Calculations on NaLi2AgI4 [Ama2] with PET-MAD-S 1.6+D3(BJ) (machine-learned potential) yield a volume per atom of 35 Å³/atom.
Calculations on Y5CoHg4 [P4/mmm] with r2SCAN meta-GGA yield a net spin moment of 0.1 μB per atom.
With HSE12s, we obtain for hexagonal PuIr3B2 [P6/mmm] (+1.6% biaxial strain in the (0001) plane) a net spin moment of 0.9 μB per atom.
With HSE06+D3, we obtain for orthorhombic sulfur dioxide [Aea2] (at 3 GPa) an a-axis length of 5.717 Å, a lattice constant b of 5.593 Å, a lattice constant c of 5.730 Å, a mass per unit volume of 2.322 g/cc, an average nearest-neighbor distance ⟨d_NN⟩ of 1.423 Å and a smallest first-neighbour distance of sulfur of 1.423 Å. When SO2 (Aea2) is measured, a = 6.07, b = 5.94, c = 6.14 Å (143 K, diffraction, on the paper's own axes). When SO2 (phase not stated) at ambient pressure is measured, the density is 1.9 g/cm³.
With r2SCAN meta-GGA, we obtain for orthorhombic copper molybdate [Cmcm] (+2.4% uniaxial strain along [100], other dimensions held) a net spin moment of 0.2 μB per atom.
Calculations on tetragonal RbAgHgS2 [I-4m2] with r2SCAN meta-GGA yield a heat of formation of -0.6 eV atom⁻¹.
Calculations on trigonal SnCl2O3S2 [P3_121] with HSE06+D3(BJ) yield a theoretical minimum direct band gap of 1.802 eV.
With r2SCAN meta-GGA, we obtain for Cr3In [Pm-3n] (remark: doubtful: the cell is unstable against strain in DFT) a single-crystal elastic constant C11 of -128.9 GPa, a single-crystal elastic constant C12 of 376.0 GPa and a single-crystal elastic constant C44 of 54.37 GPa.
Calculations on monoclinic Cu2SiSe3 [P2_1/c] with GGA-PBEsol yield an electron effective mass m* of 0.12 m_0.
Calculations on orthorhombic Nb2WMoSe8 [Pmm2] (+0.75% uniaxial strain along [100]) with rev-vdW-DF2 yield a volume per atom of 21 Å³/atom.
With GGA-PBEsol, we obtain for Mg5SSeTe3 [R3m] (+2.4% uniaxial strain along [1-100]) a directional harmonic mean hole mass ⟨1/m_h*⟩⁻¹ of 0.487 m_0, an E(ε) − E(0) of 2.007 meV/atom and a uniaxial normal stress (compression negative) of 0.935 GPa.
With HSEsol, we obtain for tetragonal CdMnSn [P4/nmm] (remark: not the ground state) a net spin moment of 0.0 μB per atom.
With HLE17, we obtain for tetragonal HfSnO4 [P4/nmm] (remark: doubtful) a directional harmonic mean hole mass ⟨1/m_h*⟩⁻¹ of 1.111 m_0.
With vdW-DF-C09, we obtain for tetragonal LaZn3Al [I4mm] (at 2 GPa) a near-Fermi-level density of states (DOS, window half-width ≈ 0.2 eV) of 0.440 states/eV per atom.
With HSE06 hybrid DFT, we obtain for orthorhombic Pb2SnS3 [Pmmn] (+1% biaxial strain in the (001) plane) a volume per atom of 27 Å³/atom.
With N12, we obtain for tetragonal LaScSb [I4/mmm] a heat of formation of -0.9 eV atom⁻¹.